Simulation summary

Formula & Space group & Case & Method & Remark & Result & experiment \\
\hline
Sc$_{2}$Ga$_{2}$AlN$_{5}$ & C2/m, No. 12 & neutral Al-on-Sc antisite defect (Al$_{Sc}$), 30-atom cell & DFT-LDA & - & calculated max. energy gap near E$_{F}$ 1.741 eV; calculated gap between the highest occupied and lowest unoccupied levels 1.741 eV & - \\
Ga$_{2}$Al$_{3}$P$_{3}$Sb$_{2}$ & Imm2, No. 44 & neutral Ga-on-P antisite defect (Ga$_{P}$) (next to 4 Al), 30-atom cell & HSE & doubtful & calculated max. energy gap near E$_{F}$ 0.624 eV; net magnetic moment of the simulation cell (spin only) 0.500 μB; maximum local spin moment 0.070 μB & - \\
Ag$_{2}$Ga$_{2}$Se$_{3}$Te & C2, No. 5 & S substitutional on Se (S$_{Se}$) (site 1 of 2), 1 in 12 & DD-RSH-CAM & - & calculated max. energy gap near E$_{F}$ 1.677 eV; calculated gap between the highest occupied and lowest unoccupied levels 1.677 eV & - \\
chalcopyrite AgGaSe2 & I-42d & Cu substituting for Ga, 1 in 8 & r²SCAN & doubtful: the moment doesn't fit the electron count, so bands are partly filled on this k-mesh & calculated max. energy gap near E$_{F}$ 0.706 eV; calculated gap between the highest occupied and lowest unoccupied levels 0.000 eV & undoped AgGaSe2 (I-42d): band gap = 1.7 eV (optical absorption edge) \\
In$_{5}$AlAs$_{4}$Sb$_{2}$ & P3m1, No. 156 & Zn substitutional on In (Zn$_{In}$) (site 2 of 5), 1 in 15 & HSE & - & calculated max. energy gap near E$_{F}$ 0.229 eV; calculated gap between the highest occupied and lowest unoccupied levels 0.000 eV & - \\
kesterite Cu$_{2}$ZnSnS$_{4}$ & - & Be substitutional on Zn (Be$_{Zn}$), 1 in 4 & HSE & - & calculated max. energy gap near E$_{F}$ 1.468 eV; calculated gap between the highest occupied and lowest unoccupied levels 1.468 eV & - \\
MgZrGe$_{2}$O$_{7}$ & C2, No. 5 & neutral H in an interstitial position (H$_{i}$), 33-atom cell & rev-vdW-DF2 & doubtful & calculated max. energy gap near E$_{F}$ 1.491 eV & - \\
InAl$_{4}$Sb$_{5}$ & I$\bar{4}$m2, No. 119 & - & DD-RSH-CAM & - & calculated max. energy gap near E$_{F}$ 1.595 eV; calculated gap between the highest occupied and lowest unoccupied levels 1.595 eV & - \\
Ba$_{4}$PtO$_{6}$ & R$\bar{3}$c, No. 167 & In substitutional on Pt (In$_{Pt}$), 1 in 4 & r2SCANh & doubtful: the moment doesn't fit the electron count, so bands are partly filled on this k-mesh & calculated max. energy gap near E$_{F}$ 2.951 eV; calculated gap between the highest occupied and lowest unoccupied levels 0.000 eV; net magnetic moment of the simulation cell (spin only) 0.750 μB; maximum local spin moment 0.118 μB & - \\
In$_{3}$Ga$_{2}$P$_{5}$ & Imm2, No. 44 & neutral Cu in an interstitial position (Cu$_{i}$), 30-atom cell & DFT-LDA & - & calculated max. energy gap near E$_{F}$ 0.558 eV; calculated gap between the highest occupied and lowest unoccupied levels 0.000 eV & - \\
Al$_{6}$AsSb$_{5}$ & Cm, No. 8 & neutral As-on-Al antisite defect (As$_{Al}$) (site 5 of 6), 48-atom cell & HSE & doubtful & calculated max. energy gap near E$_{F}$ 1.208 eV; calculated gap between the highest occupied and lowest unoccupied levels 1.208 eV & - \\
Cu$_{2}$WO$_{5}$ & C2/m, No. 12 & - & HSE12 & doubtful & calculated max. energy gap near E$_{F}$ 3.912 eV & - \\
In$_{2}$AlN$_{3}$ & R3, No. 146 & neutral Al-site vacancy (V$_{Al}$) (site 1 of 2), 24-atom cell & HLE16 & - & calculated max. energy gap near E$_{F}$ 0.209 eV; calculated gap between the highest occupied and lowest unoccupied levels 0.209 eV & - \\
KICl2 & P63/mmc & Na substituting for K, 1 in 8 & HSE & - & calculated max. energy gap near E$_{F}$ 3.098 eV; calculated gap between the highest occupied and lowest unoccupied levels 3.098 eV & - \\
Hg$_{3}$ZrSe$_{2}$Cl$_{6}$ & P2$_{1}$/c, No. 14 & - & HSE06+D3(BJ) & - & calculated max. energy gap near E$_{F}$ 3.645 eV; calculated gap between the highest occupied and lowest unoccupied levels 3.645 eV & - \\
V$_{2}$CdCl$_{6}$ & C2/m, No. 12 & - & rVV10 & not the ground state & calculated max. energy gap near E$_{F}$ 0.791 eV; calculated gap between the highest occupied and lowest unoccupied levels 0.791 eV & - \\
Ge4SSe3 & P21 & Sb substituting for Ge (site 4 of 4), 1 in 16 & HSE & doubtful: the k-mesh, or the interpolation on it, may be too coarse & calculated max. energy gap near E$_{F}$ 1.157 eV & GeS0.25Se0.75 (alloy, Pnma): band gap = 1.27 eV (nanostructure, diffuse reflectance) \\
rock salt SnTe & Fm$\bar{3}$m, No. 225 & Si substitutional on Sn (Si$_{Sn}$), 1 in 16 & AM05 & doubtful: the cells may differ in a second way, such as a distortion that only some of them made, so their differences needn't come from the stated change & calculated max. energy gap near E$_{F}$ 0.221 eV; calculated gap between the highest occupied and lowest unoccupied levels 0.221 eV & undoped SnTe (rock salt, Fm-3m): band gap = 0.18 eV \\
Y$_{8}$Zn$_{4}$Ge$_{4}$AsN$_{15}$ & Cm, No. 8 & - & DD-r2SCANH & - & calculated max. energy gap near E$_{F}$ 2.282 eV; calculated gap between the highest occupied and lowest unoccupied levels 2.282 eV & - \\
rhombohedral perovskite BiAlO$_{3}$ & - & - & N12 & - & calculated max. energy gap near E$_{F}$ 3.033 eV; calculated gap between the highest occupied and lowest unoccupied levels 3.033 eV & - \\
Ba$_{2}$BiNbO$_{6}$ & C2/m, No. 12 & - & mBEEF & - & calculated max. energy gap near E$_{F}$ 2.349 eV; calculated gap between the highest occupied and lowest unoccupied levels 2.349 eV & Ba2BiNbO6 (double perovskite, R-3): band gap = 2.8 eV (film, 300 K, UV-vis-NIR absorption) \\
CsK2InCl6 & R3 & Na substituting for K (site 2 of 2), 1 in 6 & HSE & - & calculated max. energy gap near E$_{F}$ 5.122 eV; calculated gap between the highest occupied and lowest unoccupied levels 5.122 eV & - \\
Si$_{2}$CN$_{4}$ & Pc, No. 7 & Ni substitutional on Si (Ni$_{Si}$), 1 in 8 & WC & - & calculated max. energy gap near E$_{F}$ 3.137 eV; calculated gap between the highest occupied and lowest unoccupied levels 0.000 eV & - \\
WAlO4 & C2/m & Hf substituting for Al, 1 in 6 & DD-RSH-CAM & doubtful: the cell's symmetry or starting geometry may have kept it from a lower structure & calculated max. energy gap near E$_{F}$ 1.167 eV; calculated gap between the highest occupied and lowest unoccupied levels 0.000 eV; net magnetic moment of the simulation cell (spin only) 3 μB; maximum local spin moment 0.555 μB & - \\
Cd$_{5}$S$_{2}$Te$_{3}$ & Imm2, No. 44 & neutral Te-site vacancy (V$_{Te}$) (site 1 of 2), 30-atom cell & r2SCAN0 & - & calculated max. energy gap near E$_{F}$ 2.394 eV; calculated gap between the highest occupied and lowest unoccupied levels 2.394 eV & - \\
HgGa$_{2}$Se$_{2}$Te$_{2}$ & C2, No. 5 & - & HSE & - & calculated max. energy gap near E$_{F}$ 1.453 eV; calculated gap between the highest occupied and lowest unoccupied levels 1.453 eV & - \\
open-framework Si (Si24) & Cmcm, No. 63 & substitutional Pb atom (Pb$_{Si}$) (site 3 of 3), 1 in 60 & HSE & - & calculated max. energy gap near E$_{F}$ 1.099 eV; calculated gap between the highest occupied and lowest unoccupied levels 1.099 eV & undoped Si (open-framework Si24, Cmcm): band gap = 1.3 eV (quasidirect) \\
NaBaIrH$_{6}$ & F$\bar{4}$3m, No. 216 & Ti substitutional on Ir (Ti$_{Ir}$), 1 in 4 & AM05 & - & calculated max. energy gap near E$_{F}$ 1.747 eV; calculated gap between the highest occupied and lowest unoccupied levels 0.000 eV & - \\
CaMn$_{2}$NAs & Cmcm, No. 63 & neutral As-on-N antisite defect (As$_{N}$), 30-atom cell & B3LYP & - & calculated max. energy gap near E$_{F}$ 1.728 eV; calculated gap between the highest occupied and lowest unoccupied levels 1.728 eV; net magnetic moment of the simulation cell (spin only) 0.000 μB; maximum local spin moment 3.687 μB & - \\
Li2InGaTe4 & I-4 & neutral Ga-on-Li antisite (site 2 of 2), 40-atom cell & r²SCAN & - & calculated max. energy gap near E$_{F}$ 1.009 eV; calculated gap between the highest occupied and lowest unoccupied levels 0.870 eV & - \\
orthorhombic ZrGeSiN4 & I2_12_12_1 & point defect Li_i^×, calculated in a cell of 28 atoms & GGA-PBEsol & - & calculated max. energy gap near E$_{F}$ 2.481 eV; calculated gap between the highest occupied and lowest unoccupied levels 0.000 eV & - \\
delafossite CuInO$_{2}$ & - & Zr substitutional on In (Zr$_{In}$), 1 in 7 & optB88-vdW & - & calculated max. energy gap near E$_{F}$ 0.357 eV; calculated gap between the highest occupied and lowest unoccupied levels 0.000 eV & - \\